## NaLaZr2O6 (sodium lanthanum zirconium oxide) [P4/mmm, No. 123]
DFT-PBE results
remark: doubtful
hole mass (harmonic mean over directions): 1.722 m_e

## α-GaN, +2.4% uniaxial deformation along [1-100], cell otherwise fixed
DFT-PBEsol results
lowest optical phonon at the zone centre (negative if imaginary): 138.1 cm⁻¹

## Y2ZnSe4 (yttrium zinc selenide) [Fd-3m, No. 227]
DFT-PBE results
lattice constant a: 11.53 Å
density: 4.844 g/cm³
mean distance to the nearest neighbour: 2.626 Å

## FeB-type TiSi [Pnma], +1.5% uniaxial strain along [100]
DFT-PBEsol results
longest distance from Si to its first shell of neighbours: 2.762 Å
mean transverse strain: -0.397 %

## K2PdC2 (potassium palladium carbide) [P-3m1, No. 164], +2.4% [0001] uniaxial strain
DFT-PBE results
mean transverse strain: -0.488 %

## L12 LaPb3
AM05 results
remark: doubtful
mean Fermi velocity: 5.417 10⁵ m/s

## Bi2S3Sb [P-3m1, No. 164], at a pressure of 1 GPa
WC results
calculated band gap: 0.00 eV

## TiNbVN3 (titanium niobium vanadium nitride) [P-6m2, No. 187], P-6m2-type order, 14% pairs of dissimilar atoms
MS2 results
calculated band gap: 0.00 eV

## V3C2 (vanadium carbide) [Pnma, No. 62]
DFT-r2SCAN results
calculated band gap: 0.00 eV

## SrTaNb2O6 (strontium tantalum niobium oxide) [Amm2, No. 38], +1.6% [001] uniaxial strain
DFT (LDA) results
density of states within about 0.2 eV of the Fermi level: 0.308 states/eV per atom
energy relative to the unstrained cell: 2.602 meV/atom
uniaxial stress, positive in tension: 4.507 GPa

## HfVN2 (hafnium vanadium nitride) [P4/mmm, No. 123], FM
DFT-PBEsol results
volume: 10.1 Å³/atom

## EuPdPtAs2 (europium palladium platinum arsenide) [P4/nmm, No. 129]
DFT-PBE results
remark: doubtful
density of states within about 0.2 eV of the Fermi level: 0.969 states/eV per atom
spin polarisation near the Fermi level: 53.61 %

## Y-Co-Ga compound YCoGa5 [P4/mmm, No. 123], at a pressure of 3 GPa
DFT-PBE results
lowest optical phonon at the zone centre (negative if imaginary): 87.51 cm⁻¹

## cubic Ag2O
AM05 results
remark: doubtful: the gap is so narrow that the bands may be crossed or inverted
calculated smallest direct gap: 0.018 eV
measured: band gap = 1.2 eV (300 K)

## ordered ZnS0.5Se0.5 [Cm, No. 8]
PET-OMAD-S (machine-learned potential) results
formation energy: -0.74 eV/atom

## AgCrSe2 (silver chromium selenide) [R3m, No. 160]
CHGNet 0.3.0 (machine-learned potential) results
remark: without LO-TO splitting
highest zone-center phonon frequency: 201 cm-1
measured: highest zone-centre phonon = 263.7 cm⁻¹ (single crystal, in the basal plane, 14 K, infrared reflectivity)

## CoAuCu2Sn4 [P2/m], -1% biaxial strain in the (001) plane
DFT-PBEsol results
density of states within about 0.2 eV of the Fermi level: 0.493 states/eV per atom
energy relative to the unstrained cell: 2.025 meV/atom
mean in-plane stress, positive in tension: -1.502 GPa

## cubic BaCl2
GW (G0W0@PBE) results
calculated band gap: 7.77 eV

## Ba2BiTaO6 [R-3]
DFT-PBE results
volume: 16.1 Å³/atom

## TiMoN2 (titanium molybdenum nitride) [P-6m2, No. 187], ε_biax = -2% in the (10-10) plane
PET-OMat-S (machine-learned potential) results
energy relative to the unstrained cell: 16.91 meV/atom
mean in-plane stress, positive in tension: -14.33 GPa

## HfTa3Si4 (hafnium tantalum silicide) [Pmm2, No. 25]
optB88-vdW results
calculated band gap: 0.00 eV

## MnCoNi6 [P4/mmm], -2% uniaxial strain along [001]
MEAM (force field) results
energy relative to the unstrained cell: 1.970 meV/atom
uniaxial stress, positive in tension: -2.789 GPa

## MnPtAs (manganese platinum arsenide) [F-43m, No. 216], lattice parameters set to MnPtSb values
DFT-r2SCAN results
net magnetic moment: 1.40 μB/atom

## NbMo3Se8 (niobium molybdenum selenide) [Pmm2, No. 25], +1.5% [001] uniaxial strain
PBE+D3(BJ) results
volume: 20.1 Å³/atom

## HfNiGe (hafnium nickel germanide) [F-43m, No. 216], +2% (001) biaxial strain, out-of-plane dimension fixed
MACE-MPA-0+D3(BJ) (machine-learned potential) results
remark: without LO-TO splitting
highest zone-center phonon frequency: 215 cm-1

## zinc blende SeZn [F-43m, No. 216], +1% (001) biaxial strain, out-of-plane dimension fixed
GW (G0W0@PBEsol) results
calculated smallest direct gap: 1.935 eV
measured: unstrained SeZn (F-43m): band gap = 2.69 eV

## GeO6Zr2 [C2, No. 5]
DFT-PBE results
shear modulus (Hill average): 10.83 GPa
Young's modulus (Hill average): 21.53 GPa
Poisson's ratio (Hill average): -0.006
longitudinal speed of sound in a polycrystal: 2.682 km/s
transverse speed of sound in a polycrystal: 1.902 km/s

## CHf4N4Zr [R3m, No. 160], ε_biax = +2% in the (0001) plane
PW91 results
density of states within about 0.2 eV of the Fermi level: 0.314 states/eV per atom

## In5GaSe6 (indium gallium selenide), sheet, biaxial strain ε∥ = +0.75%
DFT-r2SCAN results
remark: doubtful
hole mass (harmonic mean over directions): 3.761 m_e

## cubic spinel GeO4Zn2
SevenNet-0+D3(BJ) (machine-learned potential) results
volume: 10.6 Å³/atom
measured: GeO4Zn2 (R-3): volume = 13.41 Å³/atom (diffraction)

## GaMgN4SnY [Pm, No. 6]
DFT-PBEsol results
remark: doubtful
static dielectric constant: 12.3

## ordered In0.5Ga0.5As0.5Sb0.5 [Cm, No. 8]
rVV10 results
formation energy: -0.13 eV/atom